Crystal; Symmetry; System; Method; Remark; Result; observed
Cd1 O4 Sn3; -; freestanding sheet, +2% uniaxial strain in its plane, at right angles to a shortest lattice vector, other dimensions held; PBEsol; doubtful; harmonic mean of the directional hole effective masses 3.522 mₑ; -
Li2 Mg1 S4 Si1; Pmn21; -; PBE; -; "shear modulus (VRH average) 18.18 GPa; VRH Young's modulus 47.55 GPa; polycrystalline Poisson's ratio ν (Hill average) 0.308; polycrystalline longitudinal sound velocity 5.769 km/s; transverse sound velocity v_t of the polycrystalline aggregate 3.038 km/s"; -
Pb3SnTi2O9; P4/mmm; -; HSE06; -; calculated minimum direct energy gap 2.922 eV; -
cubic CsCdCl3; -; +3% biaxial strain in the (001) plane, other dimensions held; BLYP; -; calculated bandgap 1.11 eV; unstrained CsCdCl3 (P63/mmc): optical gap = 4.75 eV (optical absorption)